Formula	Space group	System	Theory	Remark	Result	experimental value
Zn8Au3Ag	#69	-	r2SCAN	-	Ag 4d PDOS at EF (states/eV/Ag atom) 0.032; Au 5d PDOS at EF (states/eV/Au atom) 0.053; Zn 3d PDOS at EF (states/eV/Zn atom) 0.006	-
NbCoTe2	#14	-	r²SCAN+rVV10	-	Fermi-level density of states 0.47 per eV per atom	-
Tl2CrV2Se6	C2/m	-	r2SCAN	-	cell volume per atom 24.4 Å^3/atom	-
Sr2ZrRh4Sb3	P-4m2	121Sb Mössbauer spectrum	r2SCAN	-	average isomer shift relative to InSb 2.12 mm/s	-
In2Ca6NSe	#225	-	r²SCAN+rVV10	-	⟨q_Bader⟩(Ca) 1.34 e; ⟨q_Bader⟩(In) -2.16 e; ⟨q_Bader⟩(N) -2.09 e; ⟨q_Bader⟩(Se) -1.63 e	-
Ba5Sb2P	#62	-	r²SCAN+rVV10	-	electric field gradient Vzz at Sb 4.66 ×10²¹ V/m²; Sb-site field-gradient asymmetry parameter 0.32; modulus of the antimony nuclear quadrupole coupling e²Qq/h 61.2 MHz; position of the highest-frequency peak in the antimony NQR spectrum 18.0 MHz; electric field gradient Vzz at P 1.79 ×10²¹ V/m²; P-site field-gradient asymmetry parameter 0.01	-
C6H7N3	#14	-	r²SCAN+rVV10	-	cell volume per atom 9.6 Å^3/atom	volume 10.56 Å³/atom (293 K, diffraction)
ScCuAuGa	F-43m	-	r2SCAN	metallic, and in good metals electrons carry most of the heat	bulk modulus divided by modulus of rigidity 6.13; speed of sound (longitudinal) 3.91 km/s; vt 1.43 km/s; mean sound speed 1.62 km/s; Debye characteristic temperature 191 K; κph,min 0.59 W/m·K	-
ThCr2Si2-type Co2TlS2	#139	-	r2SCAN	-	Im ε_inter at ħω = 3 eV 7.2; Im ε_inter at ħω = 5 eV 8.5	-
Cu2AcKH6	#15	-	r²SCAN shifted to the HSE06 gap	-	calculated absorption onset relative to the band gap 0.65 eV; direct-transition absorption onset at α = 10 × 10⁴ cm⁻¹ 3.32 eV; absorption coefficient at 589 nm from direct transitions 0.00 per μm; limiting efficiency of a 0.5-micrometre-thick solar cell based on the direct absorption spectrum 5.9 %	-
SnMgTb	#139	-	r2SCAN	-	small-sphere absorption in water over the 400–700 nm range 14 μm²/μm³; small-sphere absorption in water over the 700–1350 nm range 7.2 μm²/μm³	-
Y2Ni2Ir2P3	I-4m2	-	r2SCAN	-	real dielectric function ε1(633 nm) 4.7; ε2 at 633 nm 19	-
AuPd	#10	-	r2SCAN	-	average Bader volume of Pd 15.1 Å^3; average Bader volume of Au 17.3 Å^3	-
Sr4GaTaO8	Cmmm	-	r2SCAN	-	shear modulus μ 72.5 GPa; Young modulus 184 GPa; Poisson's ratio ν 0.27; ρ_calc 6.21 g/cm³; bulk modulus under hydrostatic loading 133 GPa; elastic anisotropy (universal index) 0.03	-
AuLaO2	#194	-	r2SCAN	-	electron DOS mass mde 1.3 m₀; effective conduction band density of states (300 K) 3.9e+19 cm⁻³; energy separation between the two lowest conduction bands 0.27 eV; hole effective mass 1.9 m₀; density-of-states mass md* for holes 6.1 m₀; effective valence band density of states (300 K) 3.8e+20 cm⁻³	-
Pd4Sr3Ge2	#12	-	r2SCAN	-	cell volume per atom 23.7 Å^3/atom	-